{"formula": "cubic MgScIrRh intermetallic", "sg": "F-43m, No. 216", "xc": "HSE", "lowest optical-branch frequency at the BZ center (negative for an imaginary mode) [cm⁻¹]": 157.8}
{"formula": "tetragonal indium orthovanadate (InVO4)", "sg": "I41/amd, No. 141", "xc": "GGA-PBEsol", "highest Γ-point phonon frequency of the simulation cell [cm⁻¹]": 908.7}
{"formula": "tetragonal AlYSn2 intermetallic", "sg": "I4/mmm, No. 139", "xc": "GGA-PBEsol", "bulk modulus [GPa]": 68}
{"formula": "rhombohedral Hf3Si3N8", "sg": "R-3m, No. 166", "xc": "r²SCAN", "remark": "without LO-TO splitting", "top zone-centre optical mode [cm⁻¹]": 916}
{"formula": "tetragonal MgPd5Te (magnesium palladium telluride)", "sg": "P4/mmm, No. 123", "xc": "PET-OMat-S (machine-learned potential)", "remark": "without LO-TO splitting", "top zone-centre optical mode [cm⁻¹]": 248}
{"formula": "trigonal SrAg2Se2 (strontium silver selenide)", "sg": "P-3m1, No. 164", "xc": "LDA", "CBM effective mass [m_e]": 0.07}
{"formula": "FrBe2BO3F2", "sg": "R32", "xc": "GGA-PBEsol", "CBM effective mass [m_e]": 0.44}
{"formula": "orthorhombic Li2H4O2BrI", "sg": "Pmm2, No. 25", "case": "+0.5% uniaxial deformation along [001]", "xc": "mTASK", "calculated direct gap Eg,dir [eV]": 7.133}
{"formula": "tetragonal HgZn8 intermetallic", "sg": "I4/mmm, No. 139", "xc": "HSE", "calculated Eg [eV]": 0.00}
{"formula": "ScGe", "sg": "Cmcm", "case": "+1.6% biaxial strain in the (001) plane", "xc": "PET-MAD-S 1.6 (machine-learned potential)", "lowest optical-branch frequency at the BZ center (negative for an imaginary mode) [cm⁻¹]": 108.7}
{"formula": "tetragonal CaNbNO2", "sg": "I4cm, No. 108", "xc": "HISS", "calculated Eg [eV]": 3.59, "expt.": "CaNbNO2 (alloy, Pnma): band gap = 2.1 eV (optical absorption edge)"}
{"formula": "tetragonal BaAu2Sn2 intermetallic", "sg": "I4/mmm, No. 139", "case": "applied [110]–[001] shear of +4.5%", "xc": "r²SCAN", "average distance from each atom to its closest neighbor [Å]": 2.959, "shortest Sn–X distance (X in the first shell) [Å]": 2.803, "longest Sn–neighbour distance in the first coordination sphere [Å]": 2.846}
{"formula": "Hf2ZrTi3N6", "sg": "C2/m", "xc": "LDA", "volume per atom [Å³/atom]": 10.3}
{"formula": "trigonal NaScTe2 (sodium scandium telluride)", "sg": "P-3m1, No. 164", "xc": "LDA", "volume per atom [Å³/atom]": 27.1}
{"formula": "trigonal W2HfSi2C5", "sg": "P3m1, No. 156", "xc": "GGA-PBEsol", "DOS near EF (about ±0.2 eV) [states/eV per atom]": 0.534}
{"formula": "monoclinic Hg3ZnSeS2Te", "sg": "Cm, No. 8", "xc": "r²SCAN", "highest Γ-point phonon frequency of the simulation cell [cm⁻¹]": 274.1, "excess enthalpy over a mechanical mixture of R3m Hg3ZnS3Te and R3m Hg3ZnSe3Te [meV/atom]": 2.553}